First-principles data

MgZn2S3 [I-4m2, No. 119], S-site As (AsS) (next to 4 Zn), 16.7% As; HSE06; theoretical max. energy gap near E_F 2.718 eV; theoretical energy gap between occupied and unoccupied states 0.000 eV
BaScAuS3 [Cmcm, No. 63], neutral native S interstitial (S_i), 36-atom cell; PBE0; theoretical max. energy gap near E_F 2.953 eV; theoretical energy gap between occupied and unoccupied states 2.953 eV
OsCd2C6N6 [P-31m, No. 162], N-site S (SN), 1 in 18; HSE06; theoretical max. energy gap near E_F 2.020 eV; theoretical energy gap between occupied and unoccupied states 1.432 eV; total magnetization of the cell 1 μ_B; largest local spin magnetic moment μ_spin 0.357 μ_B
K3CaHP2O8 [C2/m, No. 12], neutral O vacancy defect (VO) (3-fold site), 30-atom cell; LDA; theoretical max. energy gap near E_F 3.392 eV; theoretical energy gap between occupied and unoccupied states 3.392 eV
InAl6P4As3 [R3m], neutral P vacancy (site 1 of 4), 42-atom cell; HSE06; theoretical max. energy gap near E_F 0.604 eV; theoretical energy gap between occupied and unoccupied states 0.000 eV
K2BC3N3 [Fdd2, No. 43], N-site P (PN) (5-fold site), 1 in 12; r2SCAN; theoretical max. energy gap near E_F 2.286 eV; theoretical energy gap between occupied and unoccupied states 1.444 eV
AgCuZnSiTe4 [I-4], Ge substituting for Si, 1 in 4; sX-LDA; theoretical max. energy gap near E_F 0.507 eV; theoretical energy gap between occupied and unoccupied states 0.507 eV
24R-SiC [R3m], F substituting for C (site 1 of 8), 4.17% F; WC; theoretical max. energy gap near E_F 0.479 eV; theoretical energy gap between occupied and unoccupied states 0.000 eV; vs experiment: undoped SiC (24R, R3m): band gap 2.73 eV (indirect, exciton energy gap (exciton binding energy not added), low temperature, optical absorption and luminescence)
AsNbO4 [P2_1, No. 4]; HSE06; theoretical max. energy gap near E_F 4.146 eV; theoretical energy gap between occupied and unoccupied states 4.146 eV
Ga8PAs7 [I-42m, No. 121]; SCAN+rVV10; theoretical max. energy gap near E_F 0.832 eV; theoretical energy gap between occupied and unoccupied states 0.832 eV
KLaGeS4 [P2_1, No. 4], neutral native S interstitial (S_i), 28-atom cell; r2SCAN; theoretical max. energy gap near E_F 2.692 eV; theoretical energy gap between occupied and unoccupied states 2.692 eV; vs experiment: undoped KLaGeS4 (monoclinic, P21): band gap 3.4 eV
InSiTe3 [P-31m, No. 162], Si-site Sn (SnSi), 1 in 6; DD-RSH-CAM; theoretical max. energy gap near E_F 1.095 eV; theoretical energy gap between occupied and unoccupied states 1.095 eV
Na3POS3 (sodium trithiophosphate) [Cmc2_1, No. 36], neutral native P interstitial (P_i), 32-atom cell; evGW@r2SCAN; theoretical max. energy gap near E_F 3.329 eV; theoretical energy gap between occupied and unoccupied states 3.329 eV
Hf3ZrS5Se3 [P3m1]; HSE06+D3(BJ); theoretical max. energy gap near E_F 0.768 eV; theoretical energy gap between occupied and unoccupied states 0.768 eV
AgAlO2 [P63/mmc]; HISS; theoretical max. energy gap near E_F 3.719 eV; theoretical energy gap between occupied and unoccupied states 3.719 eV; vs experiment: AgAlO2 (Pna21): optical gap 2.95 eV (at an unstated temperature, on a powder)
SrP [P-62m], Te substituting for P (site 1 of 2), 1 in 18; PBEsol; theoretical max. energy gap near E_F 0.262 eV; theoretical energy gap between occupied and unoccupied states 0.000 eV